Formula, Symmetry, System, Method, Remark, Result, expt.
RuVO4, P-421m, -, SevenNet-l3i5 (machine-learned potential), doubtful: it relaxed to a cell whose proportions differ from the given one's by over 8%, wavenumber of the lowest-lying optical phonon at the Brillouin zone centre (negative if imaginary) 119.5 cm^-1, -
AlBN₂, P6̄m2, -, GW (G0W0@PBEsol), -, calculated lowest direct bandgap 4.002 eV, -
PdTe2, Pbca, -, PBE, -, calculated Eg 0.00 eV, "PdTe2 (P-3m1): band gap 0 eV (a metal, no gap)"
WReS4, -, sheet, PBEsol, -, WF 4.37 eV, -